With HSE06, we obtain for Ni4AlGe3 (Im-3m, cubic) a bulk modulus K of 159 GPa.

With rVV10, we obtain for ScSeF (C2/m, monoclinic) (ε_biax = +0.75% in the (001) plane) (remark: without LO-TO splitting) a top zone-centre optical mode of 373 cm-1.

With PBEsol, we obtain for Hg2Zn4S5Se (R3m, rhombohedral) a mh* (harmonic average over directions) of 0.257 m_e, a Voigt–Reuss–Hill shear modulus of 25.03 GPa, an E_VRH of 66.92 GPa, an elastic stiffness c11 of 99.11 GPa and an elastic stiffness c12 of 51.23 GPa.

Calculations on LuVO4 (P2/c, monoclinic) with RS-DDH yield a calculated band-gap energy of 3.51 eV. When LuVO4 (I41/amd) is measured, the band gap is 3.8 eV (single crystal).

Calculations on LaCo2Al2B (P4/mmm) with HSE06 (remark: without LO-TO splitting) yield a top zone-centre optical mode of 527 cm-1.

With vdW-DF-C09, we obtain for Zn4As2IBr (I-4, tetragonal) a mh* (harmonic average over directions) of 0.619 m_e, a maximum zone-centre phonon frequency ω_max of the modelled cell of 315.0 cm-1 and an enthalpy of mixing ΔH_mix from the I-42d end members Zn2AsBr and Zn2AsI of 5.651 meV per atom.

With HSE06, we obtain for cubic perovskite BaFeO3 (pressurized to 6 GPa) a net magnetic moment μ of 0.80 Bohr magnetons per atom. As measured, BaFeO3 (cubic perovskite, Pm-3m) at ambient pressure has a saturation moment per atom of 0.7 μB (powder, in a saturating field, magnetisation).

Calculations on CdAg2Zn (C2/m, monoclinic) with HSE06 yield a calculated band-gap energy of 0.00 eV.

Calculations on BaLuO6I (P312, trigonal) with DD-r²SCANH+SOC yield a calculated band-gap energy of 5.98 eV.

Calculations on Ba2MgO3 (Immm) with mBEEF yield a mean atomic volume of 17.1 Å³ per atom.

Calculations on LaRu2Ge2 (I4/mmm, tetragonal) with WC yield a density of states within about 0.2 eV of the Fermi energy of 0.475 states/eV per atom.

With r2SCAN, we obtain for GaNbO4 (F-43m, cubic) a mean atomic volume of 25.1 Å³ per atom. In the lab, GaNbO4 (C2) shows a volume of 12.59 Å³/atom (diffraction).

With r2SCAN, we obtain for Rb2ZrCl2Br4 (C2/m) (-1% uniaxial strain along [010]) a lowest zone-center optical phonon frequency (negative if imaginary) of 12.37 cm-1, a ⟨ε∞⟩ of 3.170 and a static refractive index n(0) averaged over directions of 1.780.

Calculations on Al6P3AsSb2 (P3m1) with PET-MAD-S 1.6 (machine-learned potential) (remark: without LO-TO splitting) yield a top zone-centre optical mode of 453 cm-1.

With HSE06, we obtain for Co2AlSi2 (P-3m1, trigonal) (remark: doubtful: it includes the strain energy of another functional's geometry) a ΔHf of -0.37 eV/atom.

Calculations on TiTa3Si2 (Fmm2, orthorhombic) with PBEsol yield a ΔHf of -0.65 eV/atom.

Calculations on PdNb2Se6 (C2/m, monoclinic) with optB88-vdW yield a density of states within about 0.2 eV of the Fermi energy of 0.185 states/eV per atom.

Calculations on Ta2SiC (R-3m, rhombohedral) (same cell size and shape as Ta2GaC) with HSE06 yield a density of states within about 0.2 eV of the Fermi energy of 0.537 states/eV per atom and an average Fermi velocity of 5.957 10⁵ m/s.

With PBEsol, we obtain for Hf3GeO8 (C2/m, monoclinic) a lowest zone-center optical phonon frequency (negative if imaginary) of 65.00 cm-1, a directionally averaged lattice thermal conductivity κL at 300 K of 8.675 W/(m·K) and an orientation-averaged phonon thermal conductivity at 300 K for isotopically pure material of 8.712 W/(m·K).

With PBEsol, we obtain for CdSnGe2As4 (I-4, tetragonal) (remark: doubtful: the cell and its end members may not have kept one structure) an enthalpy of mixing ΔH_mix from the I-42d end members CdGeAs2 and SnGeAs2 of 41.01 meV per atom.

With r2SCAN, we obtain for OsNO2F6 (Cmmm, orthorhombic) (pressurized to 6 GPa) a calculated band-gap energy of 2.00 eV.

With PBEsol, we obtain for AuAsO2 (P21/m, monoclinic) (ε_biax = +1.6% in the (001) plane) (remark: doubtful) a lowest zone-center optical phonon frequency (negative if imaginary) of 17.31 cm-1.

With PET-OMAD-S (machine-learned potential), we obtain for Mg2CdO3 (P-3m1) a bulk modulus K of 149 GPa.

With HSE06+D3(BJ), we obtain for AuTeH (P-1, triclinic) a ΔHf of 0.08 eV/atom.